Experiment gives Cr (Fm-3m) a = 3.68 Å (diffraction). Experiment gives Cr (Im-3m) a density of 7.19 g/cm³ (wrought metal). Within PBEsol, fcc Cr is found to have a density of 7.527 g/cm³, a mean distance to the nearest neighbour of 2.532 Å, a lattice constant a of 3.580 Å and a shortest distance from Cr to another atom of 2.532 Å.

Experimentally, InAs (F-43m) has a Poisson's ratio of 0.3, a microindentation hardness of 380 kgf/mm², a longitudinal speed of sound of 4.35 km/s and a transverse speed of sound of 2.35 km/s. Experimentally, InAs (sphalerite, F-43m) has a Debye temperature of 249 K (0 K). 2H-InAs was studied in PBE (remark: doubtful), where its elastic constant C44 equals 19.65 GPa, its Poisson's ratio (Hill average) equals 0.297, its Vickers hardness (empirical estimate) equals 3.434 GPa, its longitudinal speed of sound in a polycrystal equals 3.865 km/s, its transverse speed of sound in a polycrystal equals 2.076 km/s and its elastic Debye temperature equals 222.5 K.

As measured, CdSbS2Br (C2/m) has a = 12.938 Å (293.15 K, X-ray diffraction, on the paper's own axes). Within r2SCAN, CdSbS2Br [C2/m, monoclinic] (+3% uniaxial strain along [100]) is found to have a lattice constant a of 13.46 Å, a lattice constant b of 3.918 Å, a lattice constant c of 9.740 Å, a density of 4.893 g/cm³, a mean distance to the nearest neighbour of 2.594 Å and a shortest distance from S to its first shell of neighbours of 2.472 Å.

Within r2SCAN, Pd3HgC [Pm-3m] is found to have a density of states within about 0.2 eV of the Fermi level of 0.677 states/eV per atom.

CaZnW2O8 [P2] was studied in PBEsol (remark: doubtful), where its hole mass (harmonic mean over directions) equals 2.558 m_e.

Zr2GeSiO8 [P3, trigonal] (-0.75% uniaxial strain along [11-20]) was studied in PBEsol, where its lattice constant a equals 5.861 Å, its lattice constant c equals 9.694 Å, its density equals 2.380 g/cm³, its mean distance to the nearest neighbour equals 1.728 Å, its shortest distance from Ge to its first shell of neighbours equals 1.740 Å and its longest distance from Ge to its first shell of neighbours equals 1.742 Å.

K3ScCl6 [Fm-3m, cubic] was studied in AM05, where its calculated smallest direct gap equals 4.086 eV.

Within LDA, tetragonal GeS2 [I-42d] is found to have an elastic constant C33 of 59.03 GPa and an elastic constant C44 of 35.25 GPa.

PbNb2O6 [R3, rhombohedral] was studied in PBE, where its hole mass (harmonic mean over directions) equals 1.963 m_e.

Fe7Ru [Im-3m] was studied in LDA, where its density of states within about 0.2 eV of the Fermi level equals 1.153 states/eV per atom, its spin polarisation near the Fermi level equals 37.75 % and its largest spin moment on one atom equals 2.181 μB.

Within PET-OMat-S (machine-learned potential), MnSnS2 [C2/m, monoclinic] is found to have a volume of 20.9 Å³/atom.

In experiments on HgSe (F-43m), the band gap is 0.0 eV (zero-gap material). Within optB88-vdW, HgSe [P3221, trigonal] is found to have a calculated band gap of 0.37 eV.

Al7As4Sb3 [R3m, rhombohedral] (+1% biaxial strain in the (0001) plane) was studied in LDA, where its hole mass (harmonic mean over directions) equals 0.265 m_e, its energy relative to the unstrained cell equals 2.175 meV/atom and its mean in-plane stress, positive in tension equals 1.379 GPa.

Within PET-OMat-S+D3(BJ) (machine-learned potential), Ga6Se5S [Cm, monoclinic] (remark: without LO-TO splitting) is found to have a highest zone-center phonon of 315 cm-1.

AgCo3 [Pm-3m, cubic] was studied in MACE-MPA-0 (machine-learned potential), where its volume equals 12.6 Å³/atom.

GeSiCSn [Pmm2, orthorhombic] was studied in PBEsol, where its density of states within about 0.2 eV of the Fermi level equals 0.264 states/eV per atom and its mean Fermi velocity equals 8.418 10⁵ m/s.